Simulation summary

triclinic Na$_3$MgHP$_2$O$_8$ in P$\bar{1}$
functional: hybrid DFT (HSE06)
calculated band gap: 6.94 eV

YAg2BiSe4 in C2/m
functional: hybrid DFT (HSE06)
calculated band gap: 1.25 eV

LiBO2 in I-42d
functional: evGW0
calculated band gap: 11.15 eV
measured: LiBO2 (P21/c): optical gap = 7.56 eV (vacuum-UV transmission cutoff)

trigonal SrCa$_2$H$_4$Te in P3m1
functional: DFT (r2SCAN)
calculated band gap: 0.83 eV